{"formula": "ThAg2Cs2S4", "sg": "C2/m, no. 12", "xc": "PBEsol", "remark": "without LO-TO splitting", "top zone-centre optical mode [cm^-1]": 283}
{"formula": "WPt2S6", "sg": "C2/m", "xc": "rVV10", "remark": "without LO-TO splitting", "top zone-centre optical mode [cm^-1]": 335}
{"formula": "GaZn2Ti3", "sg": "P4/mmm, no. 123", "case": "+1.5% biaxial strain in the (001) plane, other dimensions held", "xc": "PBEsol", "remark": "without LO-TO splitting", "top zone-centre optical mode [cm^-1]": 250}
{"formula": "ordered AgZn0.5Cd0.5", "sg": "I-4m2, no. 119", "xc": "MACE-MPA-0 (machine-learned potential)", "remark": "without LO-TO splitting", "top zone-centre optical mode [cm^-1]": 140}
{"formula": "Ti6SeO5", "sg": "P-62m", "case": "+2% biaxial strain in the (10-10) plane, other dimensions held", "xc": "PBEsol", "remark": "without LO-TO splitting", "top zone-centre optical mode [cm^-1]": 443}
{"formula": "PdKCsGe2", "sg": "P-6m2, no. 187", "case": "+2% biaxial strain in the (10-10) plane, other dimensions held", "xc": "HSE06", "remark": "without LO-TO splitting", "top zone-centre optical mode [cm^-1]": 371}
{"formula": "In2ScGaN4", "sg": "I4/mmm, no. 139", "case": "at 8 GPa", "xc": "PET-OMAD-S (machine-learned potential)", "remark": "without LO-TO splitting", "top zone-centre optical mode [cm^-1]": 616}
{"formula": "CuAgSn", "sg": "P4/nmm", "xc": "PBEsol", "remark": "without LO-TO splitting", "top zone-centre optical mode [cm^-1]": 192}
{"formula": "In2Au3Ni", "sg": "P-3m1, no. 164", "xc": "PET-OMat-S (machine-learned potential)", "remark": "without LO-TO splitting", "top zone-centre optical mode [cm^-1]": 152}
{"formula": "Au5Se", "sg": "P-62m, no. 189", "xc": "PBEsol", "remark": "without LO-TO splitting", "top zone-centre optical mode [cm^-1]": 139}
{"formula": "Ag3Cd2", "sg": "Immm, no. 71", "case": "-4.5% uniaxial strain along [001], other dimensions held", "xc": "PBEsol", "remark": "without LO-TO splitting", "top zone-centre optical mode [cm^-1]": 166}
{"formula": "Ni3B", "sg": "R-3c", "case": "on the lattice of Ni3C", "xc": "HSE06", "remark": "without LO-TO splitting", "top zone-centre optical mode [cm^-1]": 698}
{"formula": "Ca2AgGa", "sg": "Fm-3m", "xc": "PBEsol", "remark": "without LO-TO splitting", "top zone-centre optical mode [cm^-1]": 196}
{"formula": "BaCa3Si8", "sg": "R32", "xc": "r2SCAN", "remark": "without LO-TO splitting", "top zone-centre optical mode [cm^-1]": 439}
{"formula": "MnRh2Sb", "sg": "Fm-3m", "case": "on the lattice of MnCo2Sb", "xc": "SevenNet-l3i5 (machine-learned potential)", "remark": "without LO-TO splitting", "top zone-centre optical mode [cm^-1]": 262}
{"formula": "NiAs-type SnAu", "case": "-0.5% uniaxial strain along [11-20]", "xc": "SOGGA", "remark": "doubtful: the k-mesh, or the interpolation on it, may be too coarse; without LO-TO splitting", "top zone-centre optical mode [cm^-1]": 169}
{"formula": "Al3Pd2CuZr3", "sg": "P-62m, no. 189", "xc": "PBEsol", "remark": "without LO-TO splitting", "top zone-centre optical mode [cm^-1]": 292}
{"formula": "NbS", "sg": "Pm-3m, no. 221", "xc": "HSE06", "remark": "without LO-TO splitting", "top zone-centre optical mode [cm^-1]": 394}
{"formula": "GaN", "measured": "highest zone-centre phonon 692 cm⁻¹ (300 K, inelastic x-ray scattering)", "xc": "PBEsol", "remark": "without LO-TO splitting", "top zone-centre optical mode [cm^-1]": 678}
{"formula": "AuLaSe2", "sg": "Pnnm, no. 58", "xc": "PBEsol", "remark": "without LO-TO splitting", "top zone-centre optical mode [cm^-1]": 226}
{"formula": "Zn2HgMgSe4", "sg": "P-4m2, no. 115", "xc": "WC", "remark": "without LO-TO splitting", "top zone-centre optical mode [cm^-1]": 324}
{"formula": "TiWSi", "sg": "P4/nmm", "case": "on the lattice of TiVSi", "xc": "HISS", "remark": "without LO-TO splitting", "top zone-centre optical mode [cm^-1]": 461}
{"formula": "YBaSe2F", "sg": "P4/mmm, no. 123", "case": "-1% biaxial strain in the (001) plane", "xc": "PBEsol", "remark": "without LO-TO splitting", "top zone-centre optical mode [cm^-1]": 427}
{"formula": "ordered GaP0.2As0.8", "sg": "I-4m2, no. 119", "case": "+1.6% biaxial strain in the (001) plane", "xc": "PET-MAD-S 1.6 (machine-learned potential)", "remark": "without LO-TO splitting", "top zone-centre optical mode [cm^-1]": 341}